We ran hybrid DFT (HSE06) on Ca<sub>2</sub>PtCuAs<sub>2</sub> in P-6m2 and found that its atomic volume is 21.0 Å³ per atom.
We ran DFT (r2SCAN) on ZnWN<sub>2</sub> in P6<sub>3</sub>mc and found that its atomic volume is 10.6 Å³ per atom.
We ran DFT (r2SCAN) on Pt<sub>4</sub>Zn<sub>11</sub>Al in C2/m and found that its atomic volume is 14.0 Å³ per atom.
We ran DFT (r2SCAN) on Fe4AlSi3 in P4/mmm and found that its atomic volume is 10.4 Å³ per atom.
When BaMg2Bi2 in P-3m1 is calculated with r2SCAN+rVV10, the atomic volume is 33.8 Å³ per atom. When it is measured, the volume is 33.63 Å³/atom (diffraction).
We ran r2SCAN+rVV10 on Bi<sub>2</sub>AsS<sub>2</sub> in C2/m and found that its atomic volume is 25.7 Å³ per atom.
When ScZrC in R3 is calculated with DFT (r2SCAN), the atomic volume is 17.4 Å³ per atom.
When Ga<sub>8</sub>Al<sub>7</sub>SbAs<sub>16</sub> in I-42m is calculated with hybrid DFT (HSE06), the atomic volume is 23.6 Å³ per atom.
We ran DFT (r2SCAN) on Sc<sub>2</sub>Co<sub>3</sub>Si in P6<sub>3</sub>/mmc and found that its atomic volume is 13.8 Å³ per atom. As measured, it has a volume of 13.96 Å³/atom (diffraction).
When Li<sub>2</sub>Tl<sub>3</sub>AgIn<sub>6</sub>Se<sub>12</sub> in C2/m is calculated with r2SCAN+rVV10, the atomic volume is 24.1 Å³ per atom.
When RhIn<sub>13</sub>Bi<sub>13</sub> in R3 is calculated with r2SCAN+rVV10, the atomic volume is 36.3 Å³ per atom.
We ran HSE06+D3 on HgZn<sub>8</sub>(OH)Se<sub>8</sub>Cl in P2<sub>1</sub>/m and found that its atomic volume is 21.1 Å³ per atom.